Calculated properties

Compound, Space group, System, Method, Remark, Result, expt.
ordered TiSi0.5Ge0.5(100), Pmn21, thickness t = 9.2 Å, rSCAN, doubtful: it includes the strain energy of another functional's geometry, surface formation energy 1.74 J/m^2, -
Ag4Te3, R-3m, -, r2SCAN, -, V/N 24.7 Å^3/atom, -
Ti2CN(110), P4/mmm, thickness t = 4.2 Å, PBEsol, -, surface formation energy 1.81 J/m^2, -
quartz (silicon dioxide), P3221, -, SevenNet-0 (machine-learned potential), -, V/N 13.4 Å^3/atom, "volume 12.58 Å³/atom (298 K, diffraction)"